DFT results

cation-ordered rock salt trilithium niobate by G₀W₀@r2SCAN → lowest direct Eg^QP (G0W0 from r2SCAN) 6.44 eV, difference between the direct and fundamental band gaps (G0W0 from r2SCAN) 0.03 eV
KSnSb [No. 186], start: r²SCAN by G₀W₀@r2SCAN → lowest direct Eg^QP (G0W0 from r2SCAN) 1.00 eV, difference between the direct and fundamental band gaps (G0W0 from r2SCAN) 0.02 eV
potassium nitrite [No. 44] by G₀W₀@r2SCAN → lowest direct Eg^QP (G0W0 from r2SCAN) 7.56 eV, difference between the direct and fundamental band gaps (G0W0 from r2SCAN) 0.15 eV
sanmartinite (zinc tungsten oxide) by G₀W₀@r2SCAN → lowest direct Eg^QP (G0W0 from r2SCAN) 4.58 eV, difference between the direct and fundamental band gaps (G0W0 from r2SCAN) 0.00 eV
CsSb3Te2 [P-3m1], start: r²SCAN by G₀W₀@r2SCAN → lowest direct Eg^QP (G0W0 from r2SCAN) 0.66 eV, difference between the direct and fundamental band gaps (G0W0 from r2SCAN) 0.02 eV
cubic caesium tin bromide [No. 221], start: r²SCAN by G₀W₀@r2SCAN → lowest direct Eg^QP (G0W0 from r2SCAN) 1.16 eV, difference between the direct and fundamental band gaps (G0W0 from r2SCAN) 0.00 eV
vanadium dioxide fluoride [No. 9], start: r²SCAN by G₀W₀@r2SCAN → lowest direct Eg^QP (G0W0 from r2SCAN) 3.89 eV, difference between the direct and fundamental band gaps (G0W0 from r2SCAN) 0.03 eV
Ba3WO5Cl2 [No. 44] by G₀W₀@r2SCAN → lowest direct Eg^QP (G0W0 from r2SCAN) 5.54 eV, difference between the direct and fundamental band gaps (G0W0 from r2SCAN) 0.00 eV
RbAsH2 [No. 7], start: r²SCAN by G₀W₀@r2SCAN → lowest direct Eg^QP (G0W0 from r2SCAN) 3.99 eV, difference between the direct and fundamental band gaps (G0W0 from r2SCAN) 0.21 eV
Na2Ca2NCl3 [No. 166] by G₀W₀@r2SCAN → lowest direct Eg^QP (G0W0 from r2SCAN) 4.12 eV, difference between the direct and fundamental band gaps (G0W0 from r2SCAN) 0.06 eV
PdPtSBr2 [Cm], start: r²SCAN by G₀W₀@r2SCAN → lowest direct Eg^QP (G0W0 from r2SCAN) 1.94 eV, difference between the direct and fundamental band gaps (G0W0 from r2SCAN) 0.44 eV
MgTe [F-43m] by G₀W₀@r2SCAN → lowest direct Eg^QP (G0W0 from r2SCAN) 4.13 eV, difference between the direct and fundamental band gaps (G0W0 from r2SCAN) 0.00 eV; vs lab value: band gap = 3.6 eV
RbBa(CO3)F [Imm2] by G₀W₀@r2SCAN → lowest direct Eg^QP (G0W0 from r2SCAN) 7.37 eV, difference between the direct and fundamental band gaps (G0W0 from r2SCAN) 0.00 eV
PtSc6Br10 [No. 2], start: r²SCAN by G₀W₀@r2SCAN → lowest direct Eg^QP (G0W0 from r2SCAN) 1.61 eV, difference between the direct and fundamental band gaps (G0W0 from r2SCAN) 0.13 eV
ordered Hg0.5Cd0.5S2C2N2 [No. 82], start: r²SCAN by G₀W₀@r2SCAN → lowest direct Eg^QP (G0W0 from r2SCAN) 4.67 eV, difference between the direct and fundamental band gaps (G0W0 from r2SCAN) 0.16 eV; vs lab value: band gap = 3.27 eV
AuPH2 [No. 93], start: r²SCAN by G₀W₀@r2SCAN → lowest direct Eg^QP (G0W0 from r2SCAN) 1.71 eV, difference between the direct and fundamental band gaps (G0W0 from r2SCAN) 0.08 eV
RbKCdSiS4 [No. 82], start: r²SCAN by G₀W₀@r2SCAN → lowest direct Eg^QP (G0W0 from r2SCAN) 4.58 eV, difference between the direct and fundamental band gaps (G0W0 from r2SCAN) 0.11 eV
RaIF [No. 129] by G₀W₀@r2SCAN → lowest direct Eg^QP (G0W0 from r2SCAN) 6.48 eV, difference between the direct and fundamental band gaps (G0W0 from r2SCAN) 0.00 eV
Ba2ZrSi2O8 [No. 147] by G₀W₀@r2SCAN → lowest direct Eg^QP (G0W0 from r2SCAN) 6.74 eV, difference between the direct and fundamental band gaps (G0W0 from r2SCAN) 0.12 eV
HfO(ClO2)2 [C222] by G₀W₀@r2SCAN → lowest direct Eg^QP (G0W0 from r2SCAN) 5.99 eV, difference between the direct and fundamental band gaps (G0W0 from r2SCAN) 0.17 eV
ordered W0.5Mo0.5Se0.5S1.5 [No. 156], start: r²SCAN by G₀W₀@r2SCAN → lowest direct Eg^QP (G0W0 from r2SCAN) 1.90 eV, difference between the direct and fundamental band gaps (G0W0 from r2SCAN) 0.22 eV
InGeCl3 [No. 160] by G₀W₀@r2SCAN → lowest direct Eg^QP (G0W0 from r2SCAN) 2.82 eV, difference between the direct and fundamental band gaps (G0W0 from r2SCAN) 0.00 eV
Ruddlesden-Popper Ba2ZrS4, start: r²SCAN by G₀W₀@r2SCAN → lowest direct Eg^QP (G0W0 from r2SCAN) 2.03 eV, difference between the direct and fundamental band gaps (G0W0 from r2SCAN) 0.24 eV
wurtzite beryllium monoxide [No. 186] by G₀W₀@r2SCAN → lowest direct Eg^QP (G0W0 from r2SCAN) 11.18 eV, difference between the direct and fundamental band gaps (G0W0 from r2SCAN) 0.00 eV; vs lab value: band gap = 10.5 eV (wurtzite, approximate value)